Computed values

Li4CeSi2 [R-3m] (temperature: 300, doping: 20) was studied in r2SCAN, where its transport effective mass of electrons for n = 10²⁰ cm⁻³ at 300 K equals 18.39 m0, its Fermi surface complexity factor at 300 K for an electron concentration of 10²⁰ cm⁻³ equals 0.5, its maximum n-type power factor along the best axis at 300 K (τ = 10 fs) equals 7.6 μW/(cm K²), its hole conductivity effective mass m*c (p = 10²⁰ cm⁻³, T = 300 K) equals 1.38 m0, its Nv*K* for holes (p = 10²⁰ cm⁻³, T = 300 K) equals 3.3 and its best-axis power factor S²σ at optimal hole doping at 300 K for a relaxation time of 10 fs equals 24.5 μW/(cm K²).

Li6ZnTe4 [P63mc] was studied in r2SCAN+rVV10, where its formation enthalpy equals -1.00 eV/atom.

Within vdW-DF-cx, ScIn3Br6 [R-3] is found to have a formation enthalpy of -1.06 eV/atom.

Within r2SCAN, ScAlCO [R-3m] is found to have a volume per atom of 11.6 Å^3/atom. When it is measured, the volume is 11.55 Å³/atom (293 K, diffraction).

Within r2SCAN+rVV10, LaHgI5 [Pm] is found to have a volumetric mass density of 5.30 g/cm3, an energy above the convex hull of competing phases of 48 meV atom⁻¹ and a cohesive energy per atom of 2.86 eV/atom.

β-CsBiS2 was studied in r2SCAN+rVV10, where its formation enthalpy equals -0.91 eV/atom.

Within GW (G0W0@r2SCAN), KAgSc2O4 [P-3m1] (start: r²SCAN) is found to have a theoretical energy band gap of 4.50 eV.

Within r2SCAN+rVV10, LiY2Ir2I2 [R-3m] is found to have a formation enthalpy of -1.08 eV/atom.

cubic perovskite CsSnF3 was studied in r2SCAN+rVV10, where its magnetization M equals 0.00 μ_B/atom.

Within PBEsol, Ba3Ge2C6H3 [R3m] is found to have a formation enthalpy of -0.35 eV/atom.

Within r2SCAN+rVV10, BrF3 [P212121] is found to have a formation enthalpy of -0.95 eV/atom.

Within r2SCAN+rVV10, NaSbSe2 [C2/c] is found to have a magnetization M of 0.00 μ_B/atom.

Within r2SCAN, NaAlS2 [I-4m2] is found to have a formation enthalpy of -1.34 eV/atom.

BeZnGe2Sb4 [I-4] was studied in PET-OMAD, harmonic (on a structure that the potential relaxed and DFT didn't), where its lowest zone-center optical phonon frequency (MLIP, imaginary shown as negative) equals 62 cm-1, its maximum phonon frequency at Γ from a machine-learned interatomic potential (no NAC) equals 480 cm-1, its lowest cell-doubling zone-boundary phonon frequency (MLIP, imaginary modes shown as negative) equals 45 cm-1, its largest imaginary phonon frequency from a machine-learning potential (given as negative, 0 if none) equals 0 cm-1, its phonon ω_max (MLIP) equals 480 cm-1 and its mean phonon frequency ⟨ω⟩ (MLIP) equals 178 cm-1.

Se2Br2 [P21/c] was studied in r2SCAN, with a core hole, where its average Se 3d5/2 core-electron binding energy (CEBE) in the core-hole approach equals 54.78 eV and its range of Se 3d5/2 core-level binding energies across sites equals 0.07 eV.

Within DD-r2SCANH with spin-orbit coupling, Cu2P2SeS [P21] is found to have a difference between the lowest direct and fundamental band gaps (E_dir − Eg) in DD-r2SCANH of 0.00 eV.

Li2IrSb [F-43m] was studied in r2SCAN, where its magnetization M equals 0.00 μ_B/atom.

Within r2SCAN, from the optical spectrum, Li3MgPd2Ge2 [P-4m2] is found to have a plasma frequency of the conduction electrons of 6.78 eV.

SrCaTi2O6 [Pmc21] was studied in r2SCAN, where its electronic part of the relative permittivity (εel) equals 5.45, its frequency of the lowest-lying optical mode equals 64 cm-1, its maximum zone-center phonon frequency with LO-TO splitting equals 828 cm-1, its highest principal index of refraction equals 2.35 and its largest principal component of the Born dynamical charge on titanium equals 6.83 e.

Within r2SCAN, kiddcreekite (Cu6SnWS8) is found to have a volumetric mass density of 4.95 g/cm3, an energy above the convex hull of competing phases of -20 meV atom⁻¹ and a cohesive energy per atom of 4.13 eV/atom. When it is measured, the density is 4.88 g/cm³ (kiddcreekite, calculated from X-ray cell).

Within anisotropic Eliashberg theory in PBEsol, HfTaTc [Cmcm] is found to have a superconducting critical temperature Tc (anisotropic Migdal–Eliashberg) of 1.1 K.

Lu(IO3)(OH)2 [P1] was studied in r2SCAN+rVV10, where its formation enthalpy equals -1.60 eV/atom.

Tl2Mg3Cl6 [P-3m1] was studied in r2SCAN+rVV10, where its theoretical energy band gap equals 0.00 eV.

Within r2SCAN, Li3BrF2 [I4/mmm] is found to have a volume per atom of 12.3 Å^3/atom.

BiVO4 [Pmn21] was studied in r2SCAN, where its volume per atom equals 14.8 Å^3/atom. When BiVO4 (Pbcn) is measured, the volume is 13.46 Å³/atom (diffraction).

Al2Se3 [Cc] was studied in HSE06+D3, where its volume per atom equals 23.7 Å^3/atom. As measured, it has a volume of 24.63 Å³/atom (diffraction).

MoO3 [P31c] was studied in HSE06, where its theoretical energy band gap equals 3.70 eV. Experiment gives MoO3 (Pnma) a band gap of 2.9 eV.

Within r2SCAN+U, NaAgCo2O4 [P-6m2] is found to have a volume per atom of 10.1 Å^3/atom.

BaLa2O4 [Fd-3m] was studied in a learned potential, Reuss's bound at 300 K, on a structure that the potential relaxed and DFT didn't, where its MLFF Reuss bound on the bulk modulus at T = 300 K equals 93.9 GPa.

Within r2SCAN+rVV10, SrCoSi [P4/nmm] is found to have a volume per atom of 22.5 Å^3/atom.

rhombohedral Cr2S3 was studied in r2SCAN, averaged at 300 K, where its average hole effective mass equals 1.17 m0.

Ca2Yb2Sb2Te [P212121] was studied in r2SCAN+rVV10, where its formation enthalpy equals -1.40 eV/atom.